First-principles data

Compound	Symmetry	Case	measured	Theory	Volume [Å3/atom]
hexagonal boron nitride	-	at 1 GPa	BN (P63/mmc) at ambient pressure: volume = 9.04 Å³/atom (diffraction)	r2SCAN+rVV10	8.6
CdAs2O6 (cadmium metaarsenate)	P-31m, No. 162	+0.75% biaxial strain in the (0001) plane	unstrained CdAs2O6 (P-31m): volume = 10.91 Å³/atom (293 K, diffraction)	DFT-LDA	11.1